Simulation summary

crystal, symmetry, functional, result, experimental value
Ba(N3)Cl, P2_1/m, DFT (r2SCAN), computed electronic band gap 4.5 eV, -
RbLiCeO3, Cmcm, DFT (r2SCAN), atomic volume 16 Å3/atom, -
FePd7, I4/mmm, r2SCAN+rVV10, net magnetic moment μ 0.7 Bohr magnetons per atom, -
monoclinic monocalcium gallate, -, DFT (r2SCAN), atomic volume 13 Å3/atom, volume = 13.29 Å³/atom (diffraction)